trigonal HfTe2 in P-3m1, no. 164, two-dimensional (2D) nanosheet, 1-layer slab / LDA / work function: 4.9 eV
monoclinic TiSnS4 in C2/m, no. 12, two-dimensional (2D) nanosheet, thickness of 2 layers / PBE (remark: doubtful) / work function: 6.3 eV
AuIn2, film with its surfaces parallel to the (111) planes, thickness ≈ 11 Å, Sn substituted for the outermost In / LDA / work function: 4.5 eV
Pt3Se4Te2 in C2/m, (010) surface, 7.7 Å film / LDA / work function: 5.1 eV
tetragonal Ni3Zn2Ga in P4/mmm, no. 123, (110) face, 5.9 Å thin film / PBE / work function: 4.6 eV
WC-type TaN, (11-20) face, 5.9 Å thin film / r²SCAN / work function: 4.5 eV [lab value: TaN (phase not stated): work function = 4.3 eV (film, approximate, gate metal)]
cubic In in I-43d, no. 220, (001) face, 3.9 Å thin film / PBEsol / work function: 4.3 eV [lab value: In (phase not stated): work function = 4.12 eV (polycrystal or average over low-index faces)]
hexagonal CoCu in P-6m2, no. 187, (11-20) face, 6.1 Å thin film / PBE / work function: 3.9 eV
cubic NbO in Pm-3m, no. 221, (110) face, 6.9 Å thin film / LDA / work function: 2.8 eV
cubic MnS2 in Pa-3, no. 205, (001) face, 11.0 Å thin film / PBE / work function: 4.9 eV
trigonal Sn3PtTe8 in P-3m1, no. 164, (10-10) face, 11.1 Å thin film / r²SCAN / work function: 5.0 eV
ε-Ag3Sn in Pmmn, (100) surface, 7.2 Å film / LDA / work function: 4.8 eV
orthorhombic WMo2 in Cmcm, no. 63, (001) face, 11.1 Å thin film / PBEsol / work function: 4.7 eV
NaCl-type InP, (110) face, 5.8 Å thin film / rev-vdW-DF2 / work function: 4.8 eV [lab value: InP (F-43m): work function = 4.65 eV ((110) face)]
pyrite-type PtSb2 in Pa-3, (111) surface, 11.2 Å film / r²SCAN (remark: doubtful: the cells may differ in a second way, such as a distortion that only some of them made, so their differences needn't come from the stated change) / work function: 4.6 eV
LaFe2P2, film with its surfaces parallel to the (101) planes, thickness ≈ 7 Å, indices referred to the ordered cell, Bi substituted for the outermost P / MS2 / work function: 4.3 eV
rocksalt ZrN, (110) face, 6.5 Å thin film / PBEsol / work function: 3.1 eV [lab value: ZrN (Fm-3m): work function = 3.9 eV]
AlIr in R-3m, (11-20) surface, 5.6 Å film / r²SCAN / work function: 4.7 eV
hexagonal HfMoN2 in P-6m2, no. 187, (11-20) face, 7.4 Å thin film / PBE / work function: 4.0 eV
AlB2-type LuB2 in P6/mmm, no. 191, (11-20) face, 8.0 Å thin film / r²SCAN / work function: 3.4 eV
4Hb-TaSe2 in P6_3/mmc, no. 194, two-dimensional (2D) nanosheet, 1-layer slab / PBE+D3(BJ) / work function: 4.6 eV
FeNiS2, two-dimensional (2D) nanosheet / LDA / work function: 4.9 eV
YNi, film with its surfaces parallel to the (001) planes, thickness ≈ 11 Å, Si substituted for the outermost Ni / r²SCAN / work function: 3.2 eV
tetragonal FeNi2 in I4/mmm, no. 139, (110) face, 5.3 Å thin film / AM05 / work function: 4.4 eV
TaS2, sheet / r²SCAN / work function: 5.1 eV
Ga in Cmce, (100) surface, 9.1 Å film / PBEsol / work function: 4.4 eV [lab value: Ga (Cmce): work function = 4.2 eV (metallic)]
VTaC2, film with its surfaces parallel to the (11-20) planes, thickness ≈ 9 Å, indexed as {110} in the underlying cubic cell / PBE / work function: 4.1 eV
orthorhombic Ti3CoPd2Ge3 in Amm2, no. 38, (110) face, 7.1 Å thin film / PBE / work function: 4.1 eV
L12 Co3Al, (111) face, 6.1 Å thin film / PBEsol / work function: 4.9 eV
orthorhombic Ag2CuSn in Pmn2_1, no. 31, (100) face, 7.1 Å thin film / PBE / work function: 4.4 eV
orthorhombic CoNiGeSi in Pmc2_1, no. 26, (010) face, 5.8 Å thin film / LDA / work function: 4.3 eV
monoclinic Ru3RhCo2Al6 in P2/m, no. 10, (100) face, 18.6 Å thin film / r²SCAN / work function: 4.8 eV